Computed values

crystal & symmetry & case & observed & functional & remark & result \\
\hline
Br1 I3 K2 Sn1 & Immm & - & - & r2SCAN & - & cell volume per atom 46 Å^3/atom \\
Cu1 Mo3 & Immm & fixed Mo3Ag cell & - & r2SCAN & - & electronic DOS in a window of about ±0.2 eV centered on the Fermi energy 0.796 states/eV per atom; ⟨vF⟩ 4.021 10⁵ m/s; direction-averaged Drude plasma frequency 5.088 eV; ρ0λ averaged over transport directions 9.118 10⁻¹⁶ Ω m² \\
Bi3 In3 S2 Se2 Te5 & Cm & - & - & r2SCAN+D3(BJ) & - & effective mass of electrons 0.85 m_e \\
Ba2 Bi2 O2 S3 & C2/m & (100) plane strained biaxially by -0.75% & - & r2SCAN0 & - & calculated energy band gap 3.1 eV \\
B1 Cr2 In1 & P63/mmc & - & - & PBEsol+DMFT & - & largest persistent d-electron local moment in the paramagnet 0.664 Bohr magnetons; maximum instantaneous local moment of a d shell 2.113 Bohr magnetons; quasiparticle mass enhancement 1.622 \\
Nb1 Si1 W1 & Fmmm & - & - & PBEsol & - & longitudinal wave speed cL in a polycrystal 6.007 km/s; aggregate shear-wave velocity VS 3.257 km/s; elastic-constant Debye temperature TD 438.1 K \\
YAuInGa4 & P4/mmm & - & - & HSE06 & doubtful: it includes the strain energy of another functional's geometry & ΔHf -0.4 eV per atom \\
Bi2 Cd1 Si1 & I-42d & -2% axial strain in the [100] direction & - & r2SCAN & - & c 12.55 angstrom; density ρ 6.926 g/cm3; mean nearest-neighbour (NN) spacing 2.746 angstrom; smallest first-neighbour distance of cadmium 2.892 angstrom; maximum first-shell Cd–neighbour separation r_max 2.892 angstrom; strain averaged over the two transverse directions 0.762 % \\
Zn2SnSiN4 & I-4 & - & - & DD-RSH-CAM+SOC & - & calculated energy band gap 3.3 eV \\
Ag1 Bi1 Br2 Cl4 Fr2 & I4/mmm & - & - & r2SCAN+D4 & - & ΔHf -1.6 eV per atom \\
epsilon-indium monoselenide & - & - & highest zone-centre phonon = 226 cm⁻¹ (Raman scattering) & rev-vdW-DF2 & without LO-TO splitting & highest optical phonon frequency at Γ 218 cm^-1 \\
Ge1 Si1 Ti1 & P4/mmm & - & - & optB88-vdW & doubtful: it includes the strain energy of another functional's geometry & ΔHf -0.1 eV per atom \\
Cu4 P1 Si1 & R-3m & - & - & HSE06 & - & ΔHf 0.0 eV per atom \\
As1 Li1 Sr1 & P4/nmm & - & - & HISS+SOC & - & bulk modulus B0 44 GPa \\
B4 W1 Y1 & P6/mmm & - & - & r2SCAN & - & ΔHf -0.5 eV per atom \\
Zr3S4Te2 & P-3m1 & - & - & LDA & - & electronic DOS in a window of about ±0.2 eV centered on the Fermi energy 0.267 states/eV per atom \\